Within DFT (PBEsol), trigonal chromium molybdenum nitride (CrMoN2) (space group P-3m1) (remark: doubtful) is found to have a ΔEf of -0.88 eV per atom.
orthorhombic lanthanum nickel carbide (LaNiC2) (space group Amm2) was studied in DFT (PBE), where its ΔEf equals -0.32 eV per atom.
Within MACE-MPA-0 (machine-learned potential), paraelectric LiTaO3 is found to have a ΔEf of -2.86 eV per atom. As measured, LiTaO3 (rhombohedral, R3c) has a formation enthalpy of -1416 kJ/mol (powder, 298 K, oxide melt solution calorimetry with thermochemical cycle).
orthorhombic NaLiSb2Se4 (space group Pmm2) (3/3 superlattice) was studied in MACE-MPA-0 (machine-learned potential), where its ΔEf equals -0.63 eV per atom.
Within revPBE, B4AsPSb2 (space group R3m) (1 + 1 superlattice) (remark: doubtful: it includes the strain energy of another functional's geometry) is found to have a ΔEf of 0.21 eV per atom.
Within DFT (PBE), tetragonal WSi2 (space group I4/mmm) is found to have a ΔEf of -0.33 eV per atom. Measurements on it find a formation enthalpy of -22 kcal/mol (C11 tetragonal).
tetragonal scandium aluminum nitride (ScAlN2) (space group P4/mmm) was studied in DFT (PBEsol), where its ΔEf equals -1.54 eV per atom.
Within PBE+D3(BJ), a sheet of PbI2 is found to have a ΔEf of -0.86 eV per atom.
ZnCdSeTe (space group P3m1) (4 + 4 superlattice) was studied in PET-OMat-S (machine-learned potential), where its ΔEf equals -0.53 eV per atom.
monoclinic Co-Ag-Au-Zn compound Co4AgAuZn2 (space group P2/m) (1/1 superlattice) was studied in PET-OMat-S (machine-learned potential), where its ΔEf equals 0.18 eV per atom.
Within DFT (PBEsol), trigonal HfGeSi4C6 (space group P3m1) (1/1 superlattice) is found to have a ΔEf of -0.05 eV per atom.
orthorhombic CdSO4 (space group Cmcm) was studied in rSCAN (remark: doubtful: it includes the strain energy of another functional's geometry), where its ΔEf equals -1.52 eV per atom. In the lab, CdSO4 (Pmn21) shows a formation enthalpy of -933.4 kJ/mol (single crystal, 298 K).
Within DFT (PBEsol), orthorhombic ZrTi2VSi2Ge2 (space group Pmm2) (1/1 superlattice) is found to have a ΔEf of -0.49 eV per atom.
tetragonal Bi2O2S (space group I4/mmm) was studied in PBE+D3 (remark: doubtful: it includes the strain energy of another functional's geometry), where its ΔEf equals -1.00 eV per atom.
Within DFT (PBEsol), tetragonal sodium lithium bismuth telluride (NaLiBi2Te4) (space group I-4m2) (1/1 superlattice) is found to have a ΔEf of -0.48 eV per atom.
orthorhombic Ni4PtGeSi2 (space group Pmm2) (1/1 superlattice) was studied in DFT (PBEsol) (remark: doubtful: it includes the strain energy of another functional's geometry), where its ΔEf equals -0.34 eV per atom.
Within rSCAN, orthorhombic Ni2BC (space group Pmma) (1/1 superlattice) (remark: doubtful: it includes the strain energy of another functional's geometry) is found to have a ΔEf of 0.31 eV per atom.
Within rev-vdW-DF2, monoclinic SnPtSe2S2 (space group P2_1/m) (2/2 superlattice) is found to have a ΔEf of -0.42 eV per atom.
Within PET-OMat-S (machine-learned potential), trigonal Co-Ni-Pd compound CoNiPd (space group P3m1) is found to have a ΔEf of 0.07 eV per atom.
Within LAK, orthorhombic BaCaZrNbO6 (space group Amm2) (2/2 superlattice) (remark: doubtful: it includes the strain energy of another functional's geometry) is found to have a ΔEf of -3.33 eV per atom.
tetragonal sodium bismuth telluride (NaBiTe2) (space group I4_1/amd) was studied in AM05, where its ΔEf equals -0.49 eV per atom.
trigonal In2Ga2P2SbAs (space group P3m1) (1/1 superlattice) was studied in PET-MAD-S 1.6 (machine-learned potential), where its ΔEf equals -0.29 eV per atom.
orthorhombic HfZrGeSiS2 (space group Pmm2) (1/1 superlattice) was studied in DFT (PBEsol), where its ΔEf equals -1.26 eV per atom.
tetragonal barium titanium tin oxide (Ba2TiSnO6) (space group P4/mmm) was studied in SevenNet-l3i5 (machine-learned potential), where its ΔEf equals -2.63 eV per atom.
TaNbW2Mo2 (space group Aem2) (2 + 2 superlattice) was studied in r2SCAN+rVV10 (remark: doubtful: it includes the strain energy of another functional's geometry), where its ΔEf equals -0.05 eV per atom.
monoclinic manganese chromium nickel arsenide (MnCrNi2As2) (space group Pm) (2/2 superlattice) was studied in PET-OMat-S (machine-learned potential), where its ΔEf equals -0.14 eV per atom.
Within SCAN, orthorhombic ZrSnSe2S2 (space group Cmm2) (4/4 superlattice) (remark: doubtful: it includes the strain energy of another functional's geometry) is found to have a ΔEf of -0.87 eV per atom.
Within DFT (PBE), ZrTiSiGe (space group Pm) is found to have a ΔEf of -0.77 eV per atom.
Within DFT (PBE), PdCoGeSi (space group Pm) (remark: doubtful: it includes the strain energy of another functional's geometry) is found to have a ΔEf of -0.35 eV per atom.
In2GaAlAs4 (space group P-4m2) was studied in MS2 (remark: doubtful: it includes the strain energy of another functional's geometry), where its ΔEf equals -0.33 eV per atom.
Ta2MoWCN (space group Pm) (1 + 1 superlattice) was studied in revPBE (remark: doubtful: it includes the strain energy of another functional's geometry), where its ΔEf equals -0.38 eV per atom.
A sheet of MoTe2 was studied in DFT-LDA, where its ΔEf equals -0.19 eV per atom.